Simulation summary

Cr3PtN (Pm-3m)
functional: HISS
cell volume per atom: 11.0 A^3/atom

Ga₃BN₄ (P4̄3m)
functional: DFT (r2SCAN)
ω_max(Γ) of the simulation cell: 750.2 cm^-1
enthalpy of mixing ΔH_mix from the F4̄3m end members GaN and BN: 205.4 meV/atom

Sr₃Sc₂Ag₂O₅Se₂ (I4/mmm)
functional: hybrid DFT (HSE06)
calculated electronic band gap: 2.32 eV
experiment: band gap 2.4 eV (polycrystal, 295 K, diffuse reflectance)

Ga₃BP₄ (R3m), +1% uniaxial strain along [0001]
functional: DFT (r2SCAN)
remark: without LO-TO splitting
ω_max(Γ): 713 cm^-1